- BrI$_2$PbRb [Pmmm], external pressure of 1.5 GPa: optB88-vdW theoretical lowest direct band-gap energy E$_{dir}$ 2.270 eV
- rocksalt CaO: GW (G₀W₀@PBE) theoretical lowest direct band-gap energy E$_{dir}$ 6.210 eV; vs experimental value: smallest direct gap = 6.88 eV (NaCl structure, 2 K, at X)
- Pb2ScNbO6 [Amm2], +1.5% uniaxial strain along [100]: BLYP theoretical lowest direct band-gap energy E$_{dir}$ 2.763 eV; vs experimental value: unstrained Pb2ScNbO6 (alloy, Pm-3m): band gap = 3.2 eV (optical absorption edge)
- SnGe5Si10 [P1], -2.4% uniaxial strain along [010]: GLLB-SC theoretical lowest direct band-gap energy E$_{dir}$ 0.610 eV
- HfO$_6$Pb$_2$Sn [P4/mmm], external pressure of 5 GPa: LAK theoretical lowest direct band-gap energy E$_{dir}$ 3.236 eV
- SeSrTeZn [R3m], cell parameters taken from CdZnSeTe: DFT-PBE theoretical lowest direct band-gap energy E$_{dir}$ 1.510 eV
- LuYAl2O6 [Imm2], on the lattice of LaYAl2O6: DFT-HSE06 theoretical lowest direct band-gap energy E$_{dir}$ 5.910 eV
- Ga$_4$In$_4$SSe$_7$ [Pm]: HSE06@PBE theoretical lowest direct band-gap energy E$_{dir}$ 1.129 eV
- wurtzite CuCl [P63mc], +0.8% uniaxial strain along [1-100]: r2SCAN+D3(BJ) theoretical lowest direct band-gap energy E$_{dir}$ 1.054 eV; vs experimental value: unstrained CuCl (F-43m): band gap = 3.4 eV
- InGaP2 [P3m1], -1% uniaxial strain along [0001]: DFT-r2SCAN theoretical lowest direct band-gap energy E$_{dir}$ 1.026 eV; vs experimental value: unstrained Ga0.5In0.5P (alloy, F-43m): band gap = 1.9 eV (298 K, direct, random alloy (disordered Ga/In))
- β-Si3N4 [P63/m], -3% uniaxial strain along [1-100]: PBEsol+D3(BJ) theoretical lowest direct band-gap energy E$_{dir}$ 4.334 eV; vs experimental value: unstrained Si3N4 (cubic spinel, Fd-3m): band gap = 4.8 eV (powder, soft X-ray absorption and emission spectroscopy)
- F$_3$N$_3$Pb$_2$Zr$_2$ [Pmmm], external pressure of 10 GPa: DFT-HSE06 theoretical lowest direct band-gap energy E$_{dir}$ 0.290 eV
- α-KHF2 [I4/mcm], -1.5% uniaxial strain along [100]: HSE06@PBE theoretical lowest direct band-gap energy E$_{dir}$ 9.117 eV
- Al$_2$CaHfO$_6$ [P4/mmm], external pressure of 6 GPa: HSE06@PBE theoretical lowest direct band-gap energy E$_{dir}$ 4.799 eV
- AsP$_3$Sn$_2$Zn$_2$ [C2], under biaxial strain of +2% in the (010) plane, other dimensions fixed: HSE06@PBE theoretical lowest direct band-gap energy E$_{dir}$ 1.117 eV
- ordered Al$_{0.5}$Ga$_{0.5}$F$_3$ [R$\bar{3}$], under biaxial strain of +2.25% in the (0001) plane, other dimensions fixed: HSE06@PBE theoretical lowest direct band-gap energy E$_{dir}$ 7.846 eV
- Al$_2$BiLaO$_6$ [R32]: DFT-PBE theoretical lowest direct band-gap energy E$_{dir}$ 2.781 eV
- Al$_3$AsP$_2$ [P3m1]: GW (G₀W₀@PBE) theoretical lowest direct band-gap energy E$_{dir}$ 3.165 eV
- BiCdFSr [P4/nmm], cell parameters taken from SrCdSbF: HSE06@PBE theoretical lowest direct band-gap energy E$_{dir}$ 1.289 eV
- MoSeTe, ultrathin sheet: DFT-HSE06 theoretical lowest direct band-gap energy E$_{dir}$ 1.772 eV
- SrBiSbO6 [P312], at 10 GPa: PBE+D3 theoretical lowest direct band-gap energy E$_{dir}$ 1.756 eV
- Na3In2F5 [I4/mmm]: PW91 theoretical lowest direct band-gap energy E$_{dir}$ 1.971 eV
- BiClCuP [P3m1]: r2SCAN+D3(BJ) theoretical lowest direct band-gap energy E$_{dir}$ 1.326 eV
- FeOCl-type BrNTi: PBE+D2 theoretical lowest direct band-gap energy E$_{dir}$ 0.606 eV